Task: estimate the MGGAC result for ScFeO3 in P4mm.
Answer: maximum spin magnetic moment on a single atom 4.025 μ_B
As measured, ScFeO3 (R3c) has an ordered moment of 3.71 μB (for Fe, 5 K, neutron powder diffraction).